Computed values

Ba3Yb2O5Te [P4/mmm]; the Hubbard-I limit (on PBEsol, with multiplets scaled to measurement); energy to transfer an electron from the filled bands into the 4f shell 4.1 eV; Ln valence from DFT+Hubbard-I 3